Calculated properties

PET-OMat-S (machine-learned potential) gives CaCN2 [R-3m] an elastic constant C44 of 10.82 GPa and a Poisson's ratio (Hill average) of 0.348.

PET-OMat-S (machine-learned potential) gives TiRu2Ta [P4/mmm] an elastic constant C44 of 82.20 GPa, a Poisson's ratio (Hill average) of 0.359, a longitudinal speed of sound in a polycrystal of 5.234 km/s, a transverse speed of sound in a polycrystal of 2.455 km/s and an elastic Debye temperature of 331.3 K.

PET-OMAD-S (machine-learned potential) predicts that shandite Ni3Pb2S2 has an elastic constant C44 of 33.95 GPa, a Poisson's ratio (Hill average) of 0.337, a longitudinal speed of sound in a polycrystal of 3.314 km/s, a transverse speed of sound in a polycrystal of 1.644 km/s and an elastic Debye temperature of 212.5 K.

When AuIn2 (Fm-3m) is measured, the Debye temperature is 187 K (CaF2 type, calorimetric, from 1.4-4.2 K heat capacity, low-temperature calorimetry). DFT (PBEsol) predicts that AuIn2 [Fm-3m] has an elastic constant C44 of 24.30 GPa, a Poisson's ratio (Hill average) of 0.359, a longitudinal speed of sound in a polycrystal of 3.116 km/s, a transverse speed of sound in a polycrystal of 1.461 km/s and an elastic Debye temperature of 171.6 K.

PET-OMAD-S (machine-learned potential) predicts that Au1 In1 Pd2 [P-3m1, No. 164] has an elastic constant C44 of 51.87 GPa, a Poisson's ratio (Hill average) of 0.385, a longitudinal speed of sound in a polycrystal of 3.811 km/s, a transverse speed of sound in a polycrystal of 1.648 km/s and an elastic Debye temperature of 216.9 K.

DFT (PBE) predicts that Ge1 Hf1 Ni1 [F-43m, No. 216] has an elastic constant C44 of 86.87 GPa, a Poisson's ratio (Hill average) of 0.257, a longitudinal speed of sound in a polycrystal of 4.993 km/s, a transverse speed of sound in a polycrystal of 2.857 km/s and an elastic Debye temperature of 369.2 K.

PET-OMAD-S (machine-learned potential) predicts that As1 Be1 Li1 [P4/nmm, No. 129] has an elastic constant C44 of 35.13 GPa, a Poisson's ratio (Hill average) of 0.229, a longitudinal speed of sound in a polycrystal of 5.327 km/s, a transverse speed of sound in a polycrystal of 3.159 km/s and an elastic Debye temperature of 431.2 K.

DFT (PBEsol) predicts that Li2MgIn [Fm-3m] has an elastic constant C44 of 44.11 GPa and a Poisson's ratio (Hill average) of 0.213.

PET-OMAD-S (machine-learned potential) gives Cd1 F6 Pt1 [R-3, No. 148] an elastic constant C44 of 27.48 GPa, a Poisson's ratio (Hill average) of 0.279, a longitudinal speed of sound in a polycrystal of 2.751 km/s, a transverse speed of sound in a polycrystal of 1.524 km/s and an elastic Debye temperature of 209.9 K.

PET-OMAD-S (machine-learned potential) predicts that Ga3 P2 Sb1 [P3m1, No. 156] has an elastic constant C44 of 32.74 GPa, a Poisson's ratio (Hill average) of 0.269, a Vickers hardness (empirical estimate) of 5.447 GPa, a longitudinal speed of sound in a polycrystal of 4.878 km/s, a transverse speed of sound in a polycrystal of 2.742 km/s and an elastic Debye temperature of 321.0 K.

DFT (PBEsol) predicts that Al1 Ru2 W1 [Fm-3m, No. 225] has an elastic constant C44 of 126.6 GPa, a Drude plasma energy (mean over directions) of 4.062 eV, a resistivity times mean free path, ρλ (mean over directions) of 9.003 10⁻¹⁶ Ω m² and a Poisson's ratio (Hill average) of 0.403.

PET-OMat-S (machine-learned potential) predicts that O2 Pt1 Sn1 [R-3m, No. 166] has an elastic constant C44 of 17.02 GPa, a Poisson's ratio (Hill average) of 0.413, a longitudinal speed of sound in a polycrystal of 3.813 km/s, a transverse speed of sound in a polycrystal of 1.467 km/s and an elastic Debye temperature of 200.3 K.

In the lab, TaC (Fm-3m) shows a C44 of 153 GPa (B1, single crystal, ultrasonics), a Poisson's ratio of 0.24 (experiment of Brown et al. 1966) and a Debye temperature of 572 K (NaCl type, from elastic constants). DFT (PBEsol) gives rock-salt TaC [Fm-3m] an elastic constant C44 of 182.1 GPa, a Poisson's ratio (Hill average) of 0.230, a longitudinal speed of sound in a polycrystal of 6.671 km/s, a transverse speed of sound in a polycrystal of 3.950 km/s and an elastic Debye temperature of 586.9 K.

PET-OMAD-S (machine-learned potential) gives Al1 Ir2 Nb1 [P4/mmm, No. 123] an elastic constant C44 of 137.7 GPa, a Poisson's ratio (Hill average) of 0.291, a longitudinal speed of sound in a polycrystal of 5.232 km/s, a transverse speed of sound in a polycrystal of 2.840 km/s and an elastic Debye temperature of 387.0 K.

DFT (PBEsol) predicts that Na3As-type Rb3Sb has an elastic constant C44 of 3.89 GPa, a Poisson's ratio (Hill average) of 0.294, a longitudinal speed of sound in a polycrystal of 2.352 km/s, a transverse speed of sound in a polycrystal of 1.269 km/s and an elastic Debye temperature of 116.4 K.

PET-OMAD-S (machine-learned potential) predicts that rutile-type IrO2 (at 6 GPa) has an elastic constant C44 of 114.0 GPa and a Poisson's ratio (Hill average) of 0.361.

PET-OMAD-S (machine-learned potential) predicts that RbYS2 [R-3m] has an elastic constant C44 of 26.79 GPa, a Poisson's ratio (Hill average) of 0.245, a longitudinal speed of sound in a polycrystal of 4.636 km/s, a transverse speed of sound in a polycrystal of 2.693 km/s and an elastic Debye temperature of 298.9 K.

As measured, RbI (rock salt, Fm-3m) at ambient pressure has a Poisson's ratio of 0.304 (295 K, Hill average of measured single-crystal constants, ultrasonic pulse). As measured, RbI (rock-salt, Fm-3m) at ambient pressure has a C44 of 2.9 GPa (single crystal, 300 K). DFT (PBEsol) predicts that rock-salt RbI [Fm-3m, No. 225] (at 1 GPa) has an elastic constant C44 of 2.14 GPa and a Poisson's ratio (Hill average) of 0.335.

In experiments on YAg (Pm-3m), the C44 is 37.2 GPa (300 K, experiment quoted from Morris et al. 2004). DFT (PBEsol) predicts that CsCl-type YAg has an elastic constant C44 of 38.44 GPa, a Poisson's ratio (Hill average) of 0.310, a longitudinal speed of sound in a polycrystal of 4.084 km/s, a transverse speed of sound in a polycrystal of 2.141 km/s and an elastic Debye temperature of 250.7 K.

MACE-MPA-0 (machine-learned potential) gives TiTaNbC3 [I4mm] an elastic constant C44 of 179.0 GPa, a Poisson's ratio (Hill average) of 0.235, a longitudinal speed of sound in a polycrystal of 8.143 km/s, a transverse speed of sound in a polycrystal of 4.795 km/s and an elastic Debye temperature of 712.9 K.

DFT (LDA) predicts that B2 N1 P1 [P3m1, No. 156] has an elastic constant C44 of 173.6 GPa, a Poisson's ratio (Hill average) of 0.168, a Vickers hardness (empirical estimate) of 29.80 GPa, a longitudinal speed of sound in a polycrystal of 12.34 km/s, a transverse speed of sound in a polycrystal of 7.793 km/s and an elastic Debye temperature of 1250 K.

PET-OMAD-S (machine-learned potential) gives Ge2 Na1 [P-3m1, No. 164] an elastic constant C44 of 10.46 GPa, a Poisson's ratio (Hill average) of 0.289, a longitudinal speed of sound in a polycrystal of 3.618 km/s, a transverse speed of sound in a polycrystal of 1.970 km/s and an elastic Debye temperature of 228.7 K.

DFT (LDA) gives CsCl-type HfRu an elastic constant C44 of 85.36 GPa, a Poisson's ratio (Hill average) of 0.300, a longitudinal speed of sound in a polycrystal of 5.044 km/s, a transverse speed of sound in a polycrystal of 2.693 km/s and an elastic Debye temperature of 354.7 K.

PET-OMAD-S+D3(BJ) (machine-learned potential) gives ScAl2GaN4 [R-3m] an elastic constant C44 of 150.3 GPa, a Poisson's ratio (Hill average) of 0.205, a longitudinal speed of sound in a polycrystal of 9.552 km/s, a transverse speed of sound in a polycrystal of 5.816 km/s and an elastic Debye temperature of 916.6 K.